Simulation summary

According to PET-OMat-S (machine-learned potential), the (11-20) surface of Y2CuAl3 in P3m1 (8.9 Å film) has an E_surf of 1.28 J m⁻².
At the PBEsol level, the V(Ga)⁰ defect (site 1 of 3) in Al1 As2 Ga1 in P3m1 (48-atom simulation cell) (remark: doubtful: the moment doesn't fit the electron count, so bands are partly filled on this k-mesh) shows a net spin magnetization integrated over the cell of 0.755 μ_B and a maximum local spin moment of 0.106 μ_B.
At the optB88-vdW level, the Li(Ge) defect in Ge1 Sb2 Te4 in R3m (1 of 4 replaced) shows a substitutional energy of -0.90 eV.
Measurements on NbNi2Sn (Fm-3m) find a = 6.179 Å (diffraction). At the r2SCAN level, Heusler NbNi₂Sn shows a lattice parameter along the a axis of 6.149 Å.
According to HSE06, the Ni(Al)⁰ defect (site 3 of 3) in Al8 Ni1 Y2 in P4/mmm (33-atom simulation cell) has a density of states within about 0.4 eV of the Fermi energy of 0.260 states/eV per atom.
According to HSEsol, the (110) facet of Mn3 Ni2 in P4/mmm (slab thickness = 7.8 Å) has a density of states within about 0.2 eV of the Fermi energy of 0.293 states/eV per atom and a maximum local spin moment of 4.428 μ_B.
According to PBEsol, the (11-20) facet of C2 Se1 Te1 Zr4 in P-6m2 (slab thickness = 3.5 Å) has a density of states within about 0.2 eV of the Fermi energy of 0.683 states/eV per atom.
At the r2SCAN level, Ba1 O6 Os1 Sn1 in C2 shows a lattice parameter along the a axis of 5.404 Å, a length of lattice vector b of 9.360 Å, a length of lattice vector c of 5.613 Å, a mass density of 6.342 g/cm3, an average nearest-neighbour interatomic distance of 2.033 Å and a Sn–neighbour distance averaged over the 6 closest atoms of 2.074 Å.
At the HSE06 level, MgYCu2 in Fm-3m shows an enthalpy of formation of -0.20 eV/atom.
At the r²SCAN+rVV10+SOC level, Au4 Ba1 In6 in P-6m2 (remark: doubtful) shows a density of states within about 0.4 eV of the Fermi energy of 0.362 states/eV per atom.
According to HSE06, the (11-20) facet of Bi1 Cs1 S1 Te1 in R3m (slab thickness = 13.0 Å) has an average nearest-neighbour interatomic distance of 2.879 Å, a film thickness measured between the outermost atomic centers of 12.44 Å and a shortest interatomic distance d_min of 2.532 Å.
At the PBEsol level, the (101) facet of Al1 Ca4 Sn3 in I4/mcm (slab thickness = 13.3 Å) shows a density of states within about 0.2 eV of the Fermi energy of 0.329 states/eV per atom.